Experimentally, Co (P63/mmc) has an ordered moment of 1.71 μB (powder, for Co). We ran HSE06+D3 on hcp Co (P63/mmc) and found that its Co spin magnetic moment m_s is 2.20 μB.
When LuCo3B2 (P6/mmm) is calculated with BEEF-vdW, the Co spin magnetic moment m_s is 0.00 μB.
Measurements on Co2TiSn (Fm-3m) find an ordered moment of 1.03 μB (for Co, Moment per Co). We ran HSE on Heusler Co2TiSn (Fm-3m) and found that its Co spin magnetic moment m_s is 1.56 μB and its Ti spin magnetic moment m_s is 0.61 μB.
Experimentally, CoPt3 (Pm-3m) has an ordered moment of 1.64 μB (L1_2 ordered, for Co, bulk, chemically ordered, polarized neutron scattering) and an ordered moment of 0.26 μB (L1_2 ordered, for Pt, bulk, chemically ordered, polarized neutron scattering). We ran PBE+D3 on L12 CoPt3 and found that its Co spin magnetic moment m_s is 1.95 μB and its Pt spin magnetic moment m_s is 0.32 μB.
In experiments on CoS2 (Pa-3), the ordered moment is 0.9 μB (pyrite, for Co, 2 K). We ran BEEF-vdW on CoS2 (Pa-3) and found that its Co spin magnetic moment m_s is 0.96 μB.
When B20 CoSi (P213) is calculated with PBE0, the Co spin magnetic moment m_s is 1.17 μB.
In the lab, CoPS3 (C2/m) shows an ordered moment of 3.36 μB (monoclinic layered, single crystal, for Co, 4 K, single-crystal neutron diffraction). When CoPS3 (C2/m) is calculated with r²SCAN+rVV10, the Co spin magnetic moment m_s is 2.44 μB.
Experiment gives Co2FeSi (Fm-3m) an ordered moment of 1.2 μB (L2_1 full Heusler, for Co, 300 K, XMCD at L2) and an ordered moment of 2.6 μB (L2_1 full Heusler, for Fe, 300 K, XMCD at L2). When Heusler Co2FeSi is calculated with revPBE+D3, the Co spin magnetic moment m_s is 1.35 μB and the Fe spin magnetic moment m_s is 2.73 μB.
We ran B3LYP on calcite-type CoCO3 and found that its Co spin magnetic moment m_s is 2.64 μB.
When Co3S4 (Fd-3m) is calculated with rev-vdW-DF2, the Co spin magnetic moment m_s is 0.00 μB.
In experiments on Co2B (I4/mcm), the ordered moment is 0.8 μB (tetragonal CuAl2-type, for Co). We ran r²SCAN0 on Co2B (I4/mcm) and found that its Co spin magnetic moment m_s is 2.08 μB.
In the lab, Co3Sn2S2 (R-3m) shows an ordered moment of 0.3 μB (rhombohedral shandite, for Co, earlier transport measurements as cited). When shandite Co3Sn2S2 is calculated with rev-vdW-DF2, the Co spin magnetic moment m_s is 0.35 μB.